{"formula": "AgScS2", "sg": "P3m1", "xc": "HSE06+BSE", "refractive index at λ = 589 nm from the Bethe–Salpeter equation": 3.063}
{"formula": "scandium orthoniobate (ScNbO4)", "sg": "I41/amd, #141", "xc": "HSE06+BSE", "refractive index at λ = 589 nm from the Bethe–Salpeter equation": 2.219}
{"formula": "tetragonal perovskite lead titanium oxide", "case": "+1.5% uniaxial strain parallel to [110]", "xc": "HSE06+BSE", "refractive index at λ = 589 nm from the Bethe–Salpeter equation": 2.694, "measured": "unstrained PbTiO3 (P4mm): refractive index 2.668 (ceramic, at 633 nm, 300 K, ellipsometry)"}
{"formula": "thortveitite-type indium digermanate", "sg": "C2/m, #12", "xc": "HSE06+BSE", "refractive index at λ = 589 nm from the Bethe–Salpeter equation": 1.993}
{"formula": "Mg4InGaP2N8", "sg": "Pm, #6", "xc": "HSE06+BSE", "refractive index at λ = 589 nm from the Bethe–Salpeter equation": 2.243}
{"formula": "PbSnO3", "sg": "Cmcm", "xc": "HSE06+BSE", "refractive index at λ = 589 nm from the Bethe–Salpeter equation": 2.511}
{"formula": "CaCdAl8O14", "sg": "C2, #5", "case": "+1.5% uniaxial strain parallel to [010]", "xc": "HSE06+BSE", "refractive index at λ = 589 nm from the Bethe–Salpeter equation": 1.757}
{"formula": "ScGaAl2N4", "sg": "P-42m", "case": "-4.5% uniaxial strain along [001]", "xc": "HSE06+BSE", "refractive index at λ = 589 nm from the Bethe–Salpeter equation": 2.426}
{"formula": "MgZn2O3", "sg": "Cc", "xc": "HSE06+BSE", "refractive index at λ = 589 nm from the Bethe–Salpeter equation": 2.048}
{"formula": "ScGaAlN3", "sg": "Imm2, #44", "xc": "HSE06+BSE", "refractive index at λ = 589 nm from the Bethe–Salpeter equation": 2.729}
{"formula": "Sr2LuAsO6", "sg": "Fm-3m, #225", "xc": "HSE06+BSE", "refractive index at λ = 589 nm from the Bethe–Salpeter equation": 2.046}
{"formula": "Ag2CdGeCl6", "sg": "R3", "xc": "HSE06+BSE", "refractive index at λ = 589 nm from the Bethe–Salpeter equation": 2.291}
{"formula": "ilmenite-type zinc metagermanate", "xc": "G0W0+BSE", "refractive index at λ = 589 nm from the Bethe–Salpeter equation": 2.011}
{"formula": "Y3GaO6", "sg": "Cmc21, #36", "case": "P = 8 GPa", "xc": "HSE06+BSE", "refractive index at λ = 589 nm from the Bethe–Salpeter equation": 2.052}
{"formula": "Li2GaAlO4", "sg": "I-4", "xc": "HSE06+BSE", "refractive index at λ = 589 nm from the Bethe–Salpeter equation": 1.830}
{"formula": "BTe", "sg": "R-3m", "xc": "HSE06+BSE", "refractive index at λ = 589 nm from the Bethe–Salpeter equation": 3.485}
{"formula": "Sc2SnGeO7", "sg": "Cm, #8", "xc": "HSE06+BSE", "refractive index at λ = 589 nm from the Bethe–Salpeter equation": 2.041}
{"formula": "SnHf2SiO8", "sg": "Cmmm, #65", "xc": "G0W0+BSE", "refractive index at λ = 589 nm from the Bethe–Salpeter equation": 2.009}
{"formula": "MgCdO2", "sg": "Pmmn, #59", "case": "cell parameters taken from MgZnO2", "xc": "HSE06+BSE", "refractive index at λ = 589 nm from the Bethe–Salpeter equation": 2.049}
{"formula": "MgC2", "sg": "P42/mnm", "xc": "HSE06+BSE", "refractive index at λ = 589 nm from the Bethe–Salpeter equation": 2.129}
{"formula": "Ge3O4", "sg": "P21/c", "case": "+1.5% uniaxial strain along [001]", "xc": "HSE06+BSE", "refractive index at λ = 589 nm from the Bethe–Salpeter equation": 2.559}
{"formula": "c-boron nitride", "case": "under uniaxial strain of -1.5% in the [111] direction, other dimensions fixed", "xc": "HSE06+BSE", "refractive index at λ = 589 nm from the Bethe–Salpeter equation": 2.238, "measured": "unstrained BN (zincblende, F-43m): refractive index 2.117 (visible range)"}
{"formula": "CaZrGeO5", "sg": "C2/c, #15", "xc": "HSE06+BSE", "refractive index at λ = 589 nm from the Bethe–Salpeter equation": 2.002}
{"formula": "SrClBr", "sg": "R-3m, #166", "xc": "HSE06+BSE", "refractive index at λ = 589 nm from the Bethe–Salpeter equation": 1.914}